Computed values

Na₂FeO₃ in Cmc2₁, no. 36 was studied in PBE0 (remark: doubtful: the step to a band edge, which was taken from another method's bands, may not hold here), where its calculated band gap equals 2.90 eV. ordered TiS₁.₅Se₀.₅ in P3m1, no. 156 was studied in PBE+rVV10L, where its calculated band gap equals 0.00 eV. Experimentally, unstrained BiI3 (rhombohedral, R-3) has a band gap of 1.78 eV (indirect). BiI₃ in P3̄, no. 147 (biaxial ε∥ = +2.4%, (0001) plane) was studied in LDA, where its calculated band gap equals 2.18 eV. ordered Hf₀.₅Zr₀.₅O₂ in P4/nbm, no. 125 (at the lattice parameters of HfTiO₄) was studied in r2SCAN, where its calculated band gap equals 4.24 eV. hexagonal-diamond Ge in P6₃/mmc, no. 194 (biaxial ε∥ = +1.5%, (0001) plane) was studied in GFN1-xTB (tight binding), where its calculated band gap equals 0.00 eV. Experiment gives RbCl (Fm-3m) a band gap of 8.5 eV (rock salt, mostly low-temperature values). rock salt RbCl was studied in GW (G0W0 from PBE), where its calculated band gap equals 7.85 eV. Within PBEsol, PtPdNiSi₆ in Imm2, no. 44 is found to have a calculated band gap of 0.00 eV. TiVSi₄ in P2/c, no. 13 (-1% [100] uniaxial strain) was studied in LDA, where its calculated band gap equals 0.00 eV. In experiments on MoN (P63mc), the band gap is 0 eV (a metal, no gap). zinc blende MoN was studied in PBE+D3(BJ), where its calculated band gap equals 0.00 eV. HfNbSi2C4 in P3m1 (-1.5% uniaxial strain along [0001]) was studied in PBEsol, where its calculated band gap equals 0.00 eV. CsSbF₆ in R3̄, no. 148 was studied in GW (G0W0 from PBE), where its calculated band gap equals 9.29 eV. Within HSE06, SnGeSb₈Te₁₄ in P2/m, no. 10 (remark: doubtful: the step to a band edge, which was taken from another method's bands, may not hold here) is found to have a calculated band gap of 0.21 eV. AlBN₂ in P4̄m2, no. 115 was studied in r2SCAN, where its calculated band gap equals 3.65 eV. Within HSE06@PBE, CsH₂SbO₄ in P2₁, no. 4 is found to have a calculated band gap of 4.49 eV. Experiment gives unstrained TlCl (cubic, Pm-3m) a band gap of 3.2 eV. Within GW (G0W0 from PBE), TlCl in Fm-3m (+2.25% uniaxial strain along [001], other dimensions held) is found to have a calculated band gap of 4.04 eV. Within BLYP, MgInAlO₄ in Imma, no. 74 (+1% [001] uniaxial strain) is found to have a calculated band gap of 2.38 eV. Within WC, rock salt HfC in Fm3̄m, no. 225 (+0.5% [001] uniaxial strain) is found to have a calculated band gap of 0.00 eV. Within PBE, WSnS₄ in P6̄m2, no. 187 is found to have a calculated band gap of 0.00 eV. Experimentally, PbI2 (P-3m1) has a band gap of 2.55 eV (2H, series limit of Wannier exciton lines, optical absorption). 2H-PbI₂ was studied in rev-vdW-DF2, where its calculated band gap equals 2.12 eV. PbCdSe₂ in R3̄m, no. 166 was studied in HSE06, where its calculated band gap equals 0.91 eV. Measurements on unstrained NaI (Fm-3m) find a band gap of 5.9 eV (300 K, Tl-activated scintillator). Within PBEsol, B1 NaI (uniaxial ε_[111] = -4.5%, ε⊥ = 0) is found to have a calculated band gap of 3.57 eV. Within GW (G0W0 from PBE), HfSSe in P3m1 (+1% biaxial strain in the (0001) plane) is found to have a calculated band gap of 1.47 eV. Within HSE06, Ba₆PtSnO₂ in P4/mmm, no. 123 is found to have a calculated band gap of 0.00 eV. Within rev-vdW-DF2, MgSn₃O₄ in P4mm, no. 99 is found to have a calculated band gap of 1.22 eV. Hf₂Nb₃CN₄ in Cm, no. 8 ([001], [010] shear strain component = +3%) was studied in PBEsol, where its calculated band gap equals 0.00 eV. When La2Ti2O7 (monoclinic perovskite, P21) is measured, the band gap is 3.8 eV. Within LDA, pyrochlore La₂Ti₂O₇ is found to have a calculated band gap of 2.83 eV. Measurements on unstrained MoP (P-6m2) find a band gap of 0 eV (a metal, no gap). Within LDA, MoP in P63/mmc (+2% biaxial strain in the (0001) plane) is found to have a calculated band gap of 0.00 eV. Pb2CdSeTe2 in I4mm (+3% biaxial strain in the (001) plane) was studied in PW91, where its calculated band gap equals 0.00 eV. In the lab, W0.5Mo0.5S2 (R3m) shows a band gap of 2.2 eV (nanostructure, 1 layer, 295 K, scanning tunnelling spectroscopy). ordered W₀.₅Mo₀.₅S₂ in R3m, no. 160 (biaxial ε∥ = +2%, (0001) plane) was studied in PBE+D3(BJ), where its calculated band gap equals 0.51 eV. Within r2SCAN, W₂MoGe₃Si₃ in I4mm, no. 107 (biaxial ε∥ = -1%, (001) plane) is found to have a calculated band gap of 0.00 eV. In experiments on GeTe (R3m), the optical gap is 0.8 eV (crystalline, approximate absorption edge, probably Burstein-shifted above the true gap). cubic GeTe in Fm-3m was studied in PBE, where its calculated band gap equals 0.30 eV. ordered Sn₀.₅Si₀.₅O₂ in P2₁, no. 4 (at the lattice parameters of GeSiO₄) was studied in HSE06@PBE, where its calculated band gap equals 4.25 eV.